Computed values

compound, space group, system, theory, remark, result, experiment
ZrInAgTe3, P-1, "Te-site As (3-fold site), 1 out of 18", PBEsol, -, ΔE_sub 0.51 eV, -
As5Te7I, P1, "As-site Se (site 1 of 5), 1 out of 10", LDA, doubtful: it includes the strain energy of another functional's geometry, ΔE_sub 0.52 eV, -
kotulskite (PdTe), P63/mmc, "P substituting for Te, 1 in 16", r2SCAN, -, density of states within about 0.4 eV of the Fermi energy 0.493 states/eV per atom, -
VTi2O5, C2/c, "neutral O interstitial, periodic cell with 32 atoms", r2SCAN, -, largest displacement of a host atom 2.008 Å, -
Hf4Se, I-42d, "(100) surface, 4.1 Å film", HSE06, -, density of states within about 0.2 eV of the Fermi energy 0.612 states/eV per atom, -
TlHgCl, P4/nmm, "(100) face, film 4.4 angstroms in thickness", PBEsol, -, surface energy γ 0.18 J m⁻², -
wurtz-stannite Cu2MgSiS4, -, "Cu-site Hf, 1 out of 8", HSE06, -, ΔE_sub 1.97 eV, -
Co3Rh3Mo2, P-6m2, "neutral vacant Mo site (site 2 of 2), periodic cell with 24 atoms", PBEsol+DMFT, -, maximum long-time d-shell magnetic moment in the paramagnetic phase 0.657 Bohr magnetons; max. instantaneous d moment 1.798 Bohr magnetons, -
Cu4CaP2, P4_2/mnm, "(001) face, film 7.5 angstroms in thickness", HSE06, -, calculated band gap E_g 0.00 eV, -
La3As2S, Immm, "(100) face, film 8.5 angstroms in thickness", r2SCAN+SOC, -, workfunction 2.76 eV, -
Al3PdSc3Si2, P-62m, "(10-10) face, film 11.4 angstroms in thickness", WC, -, density of states within about 0.2 eV of the Fermi energy 0.333 states/eV per atom, -
Ga5Mg, R32, "neutral vacant Mg site, periodic cell with 24 atoms", PBEsol, -, average outward displacement of the defect's nearest neighbors -0.090 Å; largest displacement of a host atom 0.121 Å, -
PbGeSi3, Imm2, -, PET-MAD-S 1.6 (machine-learned potential), -, E_form 0.23 eV/atom, -
Al2GaB3N6, P31m, -, LDA, -, conduction-band effective mass 0.72 mₑ, -
tungsten dinitride, P6_422, -, r2SCAN+D3(BJ), -, volume per atom 20.6 Å^3/atom, WN2 (R-3m): volume 13.18 Å³/atom (diffraction)
purple plague (gold dialuminide), -, "Al-site Pb, 1 out of 16", PBEsol, -, ΔE_sub 1.54 eV, -
MoTiS2SeTe, Pm, -, OFR2, doubtful: it includes the strain energy of another functional's geometry, ΔH_mix relative to Mo2S2SeTe (Pm) and Ti2S2SeTe (Pm) 39.63 meV atom⁻¹, -
NiCl2, P63mc, "Se substituting for Cl (site 2 of 2), 1 in 16", MGGAC, -, calculated largest gap near E_F 1.361 eV; calculated E_LUMO − E_HOMO 0.000 eV, undoped NiCl2 (phase not stated): band gap 4.7 eV (charge-transfer gap)
GeSeTe, Pmm2, "two-dimensional (2D) nanosheet, 3-layer", rVV10, -, energy of cleavage 0.50 J m⁻², -
TaSe4, P4/mcc, -, PBEsol, -, density of states within about 0.2 eV of the Fermi energy 0.253 states/eV per atom, -
NiPdGe, P4/nmm, "neutral Ge on the Pd site, 24-atom cell, μ_i = μ_i(pure element)", r2SCAN, -, defect formation energy 2.65 eV, -
dibismuth tetroxide, C2/c, "(001) face, film 9.3 angstroms in thickness", PBEsol+D3(BJ), -, workfunction 6.26 eV, -
SnSi3, Pmmn, "(100) surface, 12.1 Å film, hydrogen-capped", HSE06, -, calculated band gap E_g 1.62 eV, -
IrSc3O, R-3c, -, HSE06, -, calculated band gap E_g 0.00 eV, -
GaAuCa, -, "slab model of the (100) surface, ~8 Å thick, indexed on the ordered crystal's axes", r2SCAN, -, density of states within about 0.2 eV of the Fermi energy 0.587 states/eV per atom, -
Hf2PtGe2, C2/m, "(010) surface, 4.0 Å film", HSE06, -, workfunction 4.31 eV, -
diindium trisulfide, R-3c, "(11-20) face, film 13.1 angstroms in thickness", LDA, -, calculated band gap E_g 0.39 eV, bulk In2S3 (I41/amd): band gap 2.1 eV
AgCdY10, I4/mmm, -, vdW-DF3-opt1, -, calculated band gap E_g 0.00 eV, -
CaRb2Br4, C2/m, "Br-site S (next to 2 Ca), 1 out of 20", HSE06, -, unit-cell parameter a 14.40 Å; lattice parameter b 4.393 Å; lattice constant c 9.220 Å; mean dopant–neighbour distance over the 2 closest atoms 2.837 Å; volumetric strain based on volume per atom 0.038 %, -
FeLiO3, R-3, "neutral Li on the Fe site, 40-atom cell, μ_i = μ_i(pure element)", HSE06, doubtful: it includes the strain energy of another functional's geometry, defect formation energy 6.31 eV, -
Zr5Cu2Al, I4/mmm, "(100) surface, 10.7 Å film", HSE06, -, workfunction 3.64 eV, -
InIrO4, P2_1/c, "O-site Cl (next to 2 In and 1 Ir), 1 out of 16", r2SCAN+rVV10, -, density of states within about 0.4 eV of the Fermi energy 0.445 states/eV per atom, -